Computed values

Calculations on CsKPtH2 (R3m, no. 160) with r2SCAN+rVV10 yield a formation energy of -0.3 eV per atom.
With r²SCAN, we obtain for Ba3Pt3Zn2 (Cmcm, no. 63) a resistivity times mean free path along worst axis of 38.4 ×10⁻¹⁶ Ω m².
With r²SCAN, we obtain for SrTeO4 (P2/c, no. 13) a mean Bader basin volume (Sr) of 16.8 Å³, a mean Bader basin volume (Te) of 9.2 Å³ and a mean Bader basin volume (O) of 15.4 Å³.
Calculations on TiTa2Se2S4 (P3m1, no. 156) with r2SCAN+rVV10 yield a sizes of spin moments (with spin-orbit coupling, Ta) of 0.29 μB and a net spin moment (with spin-orbit coupling) of 1.28 μB per formula unit.
With r2SCAN shifted to the HSE06 gap, we obtain for Sr2AgCuF8 (P-1, no. 2) an onset of direct absorption at 1 per μm of 3.63 eV, a calculated onset above band gap of 0.55 eV, an onset of direct absorption at 10 per μm of 5.55 eV, a direct absorption at 589 nm of 0.00 per μm and an efficiency of an ideal solar cell 0.5 μm thick by direct absorption of 0.2 %.
Calculations on Sc2AlSn2 (Immm) with r²SCAN yield an electrons per atom (filled shells, Sn 5p) of 3.1 and a band centre from the Fermi level (filled shells, Sn 5p) of -2.86 eV.
With r²SCAN, we obtain for Ta2VMn (P4/mmm) a plasma frequency of 5.16 eV, a rms Fermi velocity of 3.77 ×10⁵ m/s, a resistivity times mean free path of 8.08 ×10⁻¹⁶ Ω m², a lowest plasma frequency of 5.14 eV, a highest plasma frequency of 5.21 eV and a resistivity times mean free path along best axis of 7.89 ×10⁻¹⁶ Ω m².
With r2SCAN+rVV10, we obtain for YBiPdSe3 (Cmcm, no. 63) a colour CIELAB (L*) of 72, a colour CIELAB (a*) of 0.00, a colour CIELAB (b*) of 0.00 and a colour CIELAB (C*) of 0.00.
Calculations on PdGeS3 (C2/m) with r2SCAN+rVV10 yield a hole mass (at 23° from c) of 1.0 m_e, a hole mass (at 23° from the normal to the bc plane) of 1.3 m_e and a hole mass (along b) of 1.6 m_e.
With r²SCAN, we obtain for Ca3CuAu6Ge4 (Imm2, no. 44) an electrons per atom (filled shells, Ge 4p) of 3.3 and a band centre from the Fermi level (filled shells, Ge 4p) of -3.31 eV.
Calculations on Y7PBr12 (R-3, no. 148) with HSE yield a calculated least direct gap of 0.25 eV, a calculated band gap with spin-orbit coupling of 0.25 eV and a calculated least direct gap with spin-orbit coupling of 0.25 eV.
Calculations on Mg3Rh2Au (Cmmm, no. 65) with r²SCAN yield an electrons per atom (filled shells, Rh 4d) of 8.9, a band centre from the Fermi level (filled shells, Rh 4d) of -1.88 eV, an electrons per atom (filled shells, Au 5d) of 9.8 and a band centre from the Fermi level (filled shells, Au 5d) of -5.18 eV.
Calculations on C4H6NiS6 (P2_1/c, no. 14) with r2SCAN+rVV10 yield a volume of 14 Å³ per atom. As measured, it has a volume of 15.35 Å³/atom (297 K, diffraction).
With r²SCAN, we obtain for Ba2InGe (Amm2) a magnetisation of 0.042 T and a spin polarisation at Fermi level of -40 %.
Calculations on Ti3NiPd3As4 (Pm) with r²SCAN yield a resistivity times mean free path along worst axis of 190 ×10⁻¹⁶ Ω m².
With r²SCAN, we obtain for Ca3CdS4 (P4/mmm, no. 123) an electrons per atom (filled shells, Cd 4d) of 10, a band centre from the valence band top (filled shells, Cd 4d) of -7.62 eV, an electrons per atom (filled shells, S 3p) of 5.4 and a band centre from the valence band top (filled shells, S 3p) of -1.67 eV.
With r²SCAN, we obtain for AuSb(PO4)2 (C2/m, no. 12) an electron mass (along b) of 0.48 m_e, an electron mass (at 2° from [101]) of 0.52 m_e and an electron mass (along [10−1]) of 2.0 m_e.
With r²SCAN, we obtain for Ca2MnPd3As4 (P-4m2, no. 115) a resistivity times mean free path along worst axis of 65.3 ×10⁻¹⁶ Ω m².
With r²SCAN, we obtain for HfZrRh (P4/mmm, no. 123) a unscreened plasma energy of free electrons of 4.09 eV, a least unscreened plasma energy over polarisations of 3.56 eV, a lowest plasmon of 12.73 eV, a sunlight absorbed by an opaque piece of 41 %, a daylight through a 10 nm film of 17 % and a width of hyperbolic range of 0.00 eV.
With r²SCAN, we obtain for ordered Mg0.5Zn0.5Cu (P4/mmm, no. 123) a plasma frequency of 8.66 eV, a rms Fermi velocity of 12.7 ×10⁵ m/s, a resistivity times mean free path of 8.44 ×10⁻¹⁶ Ω m², a lowest plasma frequency of 8.48 eV, a highest plasma frequency of 8.75 eV and a resistivity times mean free path along best axis of 8.27 ×10⁻¹⁶ Ω m².
With r2SCAN+U, we obtain for 1T-Li2NiO2 a bulk over shear modulus of 1.55, a longitudinal sound speed of 7.58 km/s, a transverse sound speed of 4.47 km/s, a mean sound speed of 4.95 km/s, a Debye temperature of 728 K and a minimum lattice thermal conductivity of 2.2 W/(m K).
Calculations on In2Ga6Al (Cmmm, no. 65) with r²SCAN yield a resistivity times mean free path along worst axis of 11.4 ×10⁻¹⁶ Ω m².
Calculations on CsCrTiF6 (C2) with r2SCAN+U yield a nearest neighbours (Ti–F) of 1.90 Å, a nearest neighbours (Cr–F) of 1.99 Å and a nearest neighbours (Cs–F) of 3.00 Å.
With r²SCAN, we obtain for KLiS (P63/mmc) an elastic constant (C11) of 68.9 GPa, an elastic constant (C12) of 17.1 GPa, an elastic constant (C13) of 15.2 GPa, an elastic constant (C33) of 41.9 GPa and an elastic constant (C44) of 20.5 GPa.
Calculations on Tb2FeC4 (Ibam) with r²SCAN yield a mean Bader basin volume (Tb) of 15.2 Å³, a mean Bader basin volume (Fe) of 11.4 Å³ and a mean Bader basin volume (C) of 12.3 Å³.
Calculations on Hf2Pd2InBi (I-42d, no. 122) with r2SCAN shifted to the HSE06 gap with spin–orbit coupling yield a refractive index at 589 nm (across c) of 4.80 and a refractive index at 589 nm (along c) of 5.01.
Calculations on W5Mo (Cmmm, no. 65) with r²SCAN yield an elastic constant (C11) of 547 GPa, an elastic constant (C12) of 194 GPa, an elastic constant (C13) of 196 GPa, an elastic constant (C22) of 515 GPa, an elastic constant (C23) of 226 GPa and an elastic constant (C33) of 514 GPa.
With r2SCAN+rVV10, we obtain for C32H36FeN4 (P-1, no. 2) a gap slope with pressure of -53.7 meV/GPa, a calculated gap slope with log volume of 0.68 eV, a calculated least direct gap slope with log volume of 0.58 eV and a hydrostatic bulk modulus of 12.7 GPa.
With r²SCAN, we obtain for Zr2IrSi (P21/m) a plasma frequency of 3.75 eV, a rms Fermi velocity of 3.41 ×10⁵ m/s, a resistivity times mean free path of 13.6 ×10⁻¹⁶ Ω m², a lowest plasma frequency of 2.77 eV, a highest plasma frequency of 4.32 eV and a resistivity times mean free path along best axis of 10.4 ×10⁻¹⁶ Ω m².
With r²SCAN, we obtain for ScAl3 (P63/mmc) (remark: metallic, and in good metals electrons carry most of the heat) an electronic thermal conductivity by Wiedemann Franz at 300 K of 67 W/(m K), a bulk over shear modulus of 1.25, a longitudinal sound speed of 7.90 km/s, a transverse sound speed of 4.92 km/s, a mean sound speed of 5.42 km/s, a Debye temperature of 627 K and a minimum lattice thermal conductivity of 1.5 W/(m K).
Calculations on Heusler Pd2TiIn with r²SCAN yield a mean Bader basin volume (Pd) of 19.4 Å³, a mean Bader basin volume (Ti) of 10.5 Å³ and a mean Bader basin volume (In) of 16.4 Å³.
With r²SCAN, we obtain for Sc3Ni8Rh (R3m, no. 160) a log moment slope with log volume of 2.03 and a hydrostatic bulk modulus of 166 GPa.